First-principles data

alpha-quartz SiO2 in P3221, +1% biaxial strain in the (0001) plane by PET-OMAD-S (machine-learned potential) => mean κ_lat (T = 300 K) 4.683 W/mK, lattice thermal conductivity perpendicular to the c axis at 300 K 3.744 W/mK, κL,c(300 K) 6.560 W/mK, mean κ_lat of the monoisotopic crystal at T = 300 K 4.691 W/mK; vs measured: unstrained SiO2 (quartz, P3121): thermal conductivity 7.69 W/(m K), thermal conductivity 6.69 W/(m K) (single crystal, in the basal plane, approximate value); unstrained SiO2 (α-quartz, P3121): thermal conductivity 10.7 W/(m K) (single crystal, along c, 323 K)
indium gallium sulfide InGaS2 in Pmn21 by PBEsol (remark: doubtful: it relaxed to a cell whose proportions differ from the given one's by over 8%) => static relative permittivity 17.3
silver indium gallium oxide Ag2InGaO4 in Pmma by PET-OMat-S (machine-learned potential) => G_VRH 35.21 GPa, Young's modulus (Voigt–Reuss–Hill average) 95.91 GPa, Poisson's ratio νH in the Hill approximation 0.362, isotropic aggregate VP 4.849 km s⁻¹, transverse wave speed cT in a polycrystalline solid 2.256 km s⁻¹, Debye temperature from elastic constants 314.4 K
Ba4AsBr5 in Immm by PBEsol => E_f -2.08 eV/atom
Zr-Li-Pd-Ag compound Zr8LiPdAg2 in I4/mmm by r2SCAN => ρ_calc 7.044 g/cm^3, average nearest-neighbor distance ⟨dNN⟩ 2.982 angstrom, unit-cell parameter a 4.598 angstrom, c-axis lattice parameter 23.62 angstrom, average distance from Pd to its 8 nearest neighbors 2.947 angstrom, average distance from Li to its 8 nearest neighbors 2.947 angstrom
Ti-In compound Ti3In in Pm-3n by PBEsol => Poisson's ratio νH in the Hill approximation 0.294, isotropic aggregate VP 5.591 km s⁻¹, transverse wave speed cT in a polycrystalline solid 3.021 km s⁻¹, Debye temperature from elastic constants 387.6 K
indium gallium aluminum arsenide In6GaAlAs8 in R3m, using the In6GaAlP8 cell parameters by HSE06 => computed lowest direct bandgap 0.973 eV
copper niobium oxide CuNb2O6 in P-1 by MACE-MPA-0 (machine-learned potential) (remark: not the ground state) => V/N 13.0 Å³/atom; vs measured: CuNb2O6 (Pbcn): volume 11.26 Å³/atom (diffraction)
bismuth niobium oxide BiNbO4 in Cmc21, biaxially strained by +1% in the (001) plane by r2SCAN => V/N 14.1 Å³/atom; vs measured: unstrained BiNbO4 (P-1): volume 13.55 Å³/atom (diffraction)
cubic SrCl2, biaxially strained by +2.4% in the (111) plane by GW (G0W0@LDA) => computed lowest direct bandgap 7.838 eV; vs measured: unstrained SrCl2 (Fm-3m): band gap 7.5 eV (Cl K and L2)
indium gallium aluminum oxide In5GaAl2O12 in P1 by HSE06 => E_f -2.01 eV/atom
ferroelectric LiNbO3 in R3c by PBEsol => lowest q = 0 optical phonon frequency ν_opt (minus sign if imaginary) 148.7 cm⁻¹, mean κ_lat (T = 300 K) 4.124 W/mK, lattice thermal conductivity perpendicular to the c axis at 300 K 3.729 W/mK, κL,c(300 K) 4.913 W/mK, mean κ_lat of the monoisotopic crystal at T = 300 K 4.130 W/mK; vs measured: thermal conductivity 4.2 W/(m K) (300 K, may be up to 25% too high), thermal conductivity 4.5 W/(m K) (single crystal, in the basal plane, 300 K), thermal conductivity 4.4 W/(m K) (single crystal, along c, 300 K)